barium iron molybdenum oxide Ba2FeMoO6 [P-6m2] / DFT-r2SCAN / magnetic moment 0.40 μB per atom; vs experiment: Ba2FeMoO6 (Fm-3m): saturation moment per atom = 0.36 μB (powder, SQUID magnetometry)
Sr2NiSi3 [P6/mmm] / DFT-r2SCAN / volume 22.2 Å³ per atom